Task: estimate the r²SCAN result for monoclinic Ba₂Be(PO₄)₂ (space group Pc).
Answer: heat of formation -3.0 eV atom⁻¹

Q: What does r²SCAN give for LaIrAsO (space group P4/nmm)?
A: The heat of formation is -2.0 eV atom⁻¹.

Task: estimate the r²SCAN result for cubic ordered LiCd₀.₇₅Zn₀.₂₅P (space group P4̄3m).
Answer: heat of formation -0.6 eV atom⁻¹

Task: estimate the r²SCAN result for IrBe3 (space group Immm).
Answer: heat of formation -0.5 eV atom⁻¹

When PbO2 (P42/mnm) is measured, the formation enthalpy is -66.3 kcal/mol (298 K).
Task: estimate the r²SCAN result for beta-PbO₂.
Answer: heat of formation -1.0 eV atom⁻¹

Task: estimate the PBEsol result for ScGa2Al3 (space group P4/mmm).
Answer: heat of formation -0.3 eV atom⁻¹

Q: What does r²SCAN give for orthorhombic intermetallic LiMg₂In₂ (space group Cmmm) (spin-paired calculation)?
A: The heat of formation is -0.2 eV atom⁻¹.

Task: estimate the r²SCAN result for LiTbMnN2 (space group P3m1).
Answer: heat of formation -1.1 eV atom⁻¹

Q: What does r²SCAN give for orthorhombic Na₅Bi₂H (sodium bismuth hydride) (space group Amm2)?
A: The heat of formation is -0.4 eV atom⁻¹.

Q: What does r2SCAN+rVV10 give for hexagonal Ba₂NiIrI (barium nickel iridium iodide) (space group P6̄m2)?
A: The heat of formation is -0.8 eV atom⁻¹.

In experiments on MgSe (Fm-3m), the formation enthalpy is -1.52 eV/atom (powder, tabulated experimental enthalpy).
Task: estimate the r2SCAN+rVV10 result for zinc-blende MgSe.
Answer: heat of formation -1.4 eV atom⁻¹

Q: What does r2SCAN+rVV10 give for tetragonal intermetallic Ba₂Hg (space group I4/mmm)?
A: The heat of formation is -0.4 eV atom⁻¹.

Q: What does r²SCAN give for Ti2CN (space group C2/m)?
A: The heat of formation is -1.5 eV atom⁻¹.

Task: estimate the PBEsol result for cubic NaThRuH₆ (sodium thorium ruthenium hydride) (space group F4̄3m).
Answer: heat of formation -0.4 eV atom⁻¹

Q: What does r²SCAN give for orthorhombic Co₈Be₃B₆ (cobalt beryllium boride) (space group Cmmm) (spin-paired calculation)?
A: The heat of formation is -0.2 eV atom⁻¹.

Q: What does r²SCAN give for rhombohedral intermetallic AuPbSn (space group R3m)?
A: The heat of formation is 0.0 eV atom⁻¹.